DFT results

When MnFeZrGe2 (space group I-4m2) is calculated with DFT-r2SCAN, the density of states within about 0.2 eV of the Fermi level is 0.470 states/eV per atom, the spin polarisation near the Fermi level is 32.34 % and the largest spin moment on one atom is 3.032 μB.

When Ta2SnO6 (space group C2/c) (-2% uniaxial strain along [010]) is calculated with DFT-HSE06, the computed band gap is 3.08 eV.

We ran DFT-PBEsol on Mn₃Fe₂Ni₂ (space group Imm2) (under 10 GPa) (remark: doubtful) and found that its magnetic moment is 0.22 μB/atom.

When ScPt2Zn2 (space group P4/mmm) (on the lattice of LaPt2Zn2) is calculated with DFT-r2SCAN, the elastic constant C33 is 207.0 GPa, the elastic constant C44 is 1.22 GPa and the Poisson's ratio (Hill average) is 0.426.

When gold trichloride (space group P2₁/c) (under 1.5 GPa) is calculated with r2SCAN+D3(BJ), the volume is 23.8 Å³/atom. When AuCl3 (P21/c) at ambient pressure is measured, the volume is 26.81 Å³/atom (diffraction).

When IrGe (space group P63/mmc) is calculated with vdW-DF-cx (remark: doubtful: it includes the strain energy of another functional's geometry), the formation energy is -0.15 eV/atom. Experimentally, IrGe (Pnma) has a formation enthalpy of -66.2 kJ/mol (by direct synthesis calorimetry).

When YAgS₂ (space group C2/m) is calculated with DFT-PBEsol, the lowest optical phonon at the zone centre (negative if imaginary) is 56.71 cm⁻¹, the mean electronic relative permittivity is 7.327 and the long-wavelength refractive index (mean over directions) is 2.707.

We ran TPSS on Hf₂NbB₄ (space group Immm) and found that its reflectance at 589 nm is 52.42 %, its refractive index at 589 nm is 3.374, its extinction coefficient at 589 nm is 3.038, its refractive index at 193 nm is 2.115 and its extinction coefficient at 193 nm is 2.040.

We ran BEEF-vdW on ordered W₀.₅Mo₀.₅S₂ (space group Pmma) (remark: doubtful: it includes the strain energy of another functional's geometry) and found that its energy relative to the P-6m2 order with 0% unlike pairs is -2.227 meV/atom.

When CaCuOS (space group P4/nmm) is calculated with PBEsol+D3(BJ) (remark: doubtful), the density of states within about 0.2 eV of the Fermi level is 0.837 states/eV per atom.

We ran WC on MoPd₄ (space group I4/m) and found that its computed band gap is 0.00 eV.

We ran DFT-r2SCAN on Fe₂Co (space group Cmcm) and found that its volume is 11.4 Å³/atom.

We ran SOGGA11 on Pt2CoPdNi4Si4 (space group Amm2) (+0.5% biaxial strain in the (001) plane) and found that its density of states within about 0.4 eV of the Fermi level is 0.449 states/eV per atom, its energy relative to the unstrained cell is -0.157 meV/atom and its mean in-plane stress, positive in tension is 1.338 GPa.

We ran DFT-r2SCAN on SrCaSSe (space group R3m) and found that its formation energy is -2.39 eV/atom.

When a 2D sheet of CoCrS₂Br₂ is calculated with DFT-r2SCAN, the electron affinity is 5.53 eV.

We ran rev-vdW-DF2 on LaZnGeI (space group R-3m) and found that its formation energy is -0.98 eV/atom.